When Fe4IrAl8 (space group I4/mmm) is calculated with r²SCAN, the volume is 12.6 Å³/atom.
When strontium zinc fluoride (Sr4Zn3F14) (space group P-62m) is calculated with r²SCAN, the volume is 13.4 Å³/atom. In the lab, Sr4Zn3F14 (Cm) shows a volume of 13.49 Å³/atom (294 K, diffraction).
We ran PBE0 on CaBi6Zr6F44 (space group F-43m) and found that its volume is 19.1 Å³/atom.
We ran r2SCAN+rVV10 on Sr2Ca4N3 (space group C2/m) and found that its volume is 25.8 Å³/atom.
When Li2GeS3 (space group Cmc21) is calculated with r2SCAN+rVV10, the volume is 20.1 Å³/atom.
When Hf2Ir2Sn (space group P3m1) is calculated with PBE, the volume is 20.0 Å³/atom.
When CsLiPtSe3 (space group C2/m) is calculated with vdW-DF-cx, the volume is 26.6 Å³/atom.
We ran r2SCAN+rVV10 on cesium lithium ruthenium iodide (Cs2LiRuI6) (space group P-3m1) and found that its volume is 37.7 Å³/atom.
When SnCl2 (space group Cm) is calculated with r2SCAN+rVV10, the volume is 26.2 Å³/atom. Measurements on SnCl2 (Pnma) find a volume of 26.49 Å³/atom (diffraction).
We ran r²SCAN on Lu3Ge4 (space group Cmcm) and found that its volume is 20.6 Å³/atom.
When promethium lutetium oxide (PmLuO3) (space group Cm) is calculated with r²SCAN, the volume is 14.2 Å³/atom.
We ran PBE on Dy2GeTe (space group R-3m) and found that its volume is 27.6 Å³/atom.
We ran PBEsol on potassium barium tungsten oxide (K2Ba2W3O12) (space group P1) and found that its volume is 20.3 Å³/atom.
When niobium(IV) oxide (space group P2_1/c) is calculated with r²SCAN, the volume is 11.7 Å³/atom. Experimentally, NbO2 (I41/a) has a volume of 11.68 Å³/atom (diffraction).
When cesium rubidium bromide (Cs2Rb7Br9) (space group Amm2) is calculated with r²SCAN, the volume is 47.7 Å³/atom.
When SbBrCl2F6 (space group P-1) is calculated with r2SCAN+D4, the volume is 18.8 Å³/atom.
We ran PBE on silver calcium tantalum oxide (AgCa2Ta3O10) (space group P4/mmm) and found that its volume is 14.4 Å³/atom.
We ran r2SCAN+D4 on Si2Br5 (space group P-1) and found that its volume is 34.6 Å³/atom.
We ran r²SCAN on LuFe3B2 (space group P6/mmm) and found that its volume is 11.1 Å³/atom.
When titanium gallium arsenide (Ti4GaAs) (space group I422) is calculated with r²SCAN, the volume is 16.1 Å³/atom.
We ran r2SCAN+rVV10 on barium hafnium bromide (BaHfBr6) (space group P6_3/m) and found that its volume is 35.0 Å³/atom.
When MnO (space group Cmcm) is calculated with r2SCAN+U, the volume is 12.7 Å³/atom. Measurements on MnO (Fm-3m) find a volume of 10.99 Å³/atom (diffraction).
When molybdenum(III) fluoride (space group Cmmm) is calculated with HSE06, the volume is 16.3 Å³/atom. In the lab, MoF3 (Pm-3m) shows a volume of 14.81 Å³/atom (diffraction).
We ran r2SCAN+rVV10 on cesium mercury gallium fluoride (CsHgGaF6) (space group Pmmm) and found that its volume is 19.5 Å³/atom.
We ran PBE on magnesium titanium nitride (MgTiN2) (space group P2/c) and found that its volume is 10.0 Å³/atom.
When Cs2PtH4 (space group I4/mmm) is calculated with r²SCAN, the volume is 24.3 Å³/atom.
When intermetallic Co3Ni2Rh (space group Amm2) is calculated with r2SCAN+rVV10, the volume is 11.2 Å³/atom.
We ran r²SCAN on HgAuSCl (space group P2_1/m) and found that its volume is 26.8 Å³/atom.
When lanthanum ruthenium aluminum germanide (LaRu4AlGe3) (space group I4mm) is calculated with r²SCAN, the volume is 16.3 Å³/atom.
We ran PBE on tantalum tin telluride (Ta4SnTe) (space group Pmma) and found that its volume is 20.5 Å³/atom.
When tellurium(IV) fluoride (space group P2_12_12_1) is calculated with r2SCAN+rVV10, the volume is 14.2 Å³/atom. As measured, TeF4 (P212121) has a volume of 16.07 Å³/atom (diffraction).
We ran r²SCAN on hafnium zirconium oxide (HfZrO2) (space group P-6) and found that its volume is 12.6 Å³/atom.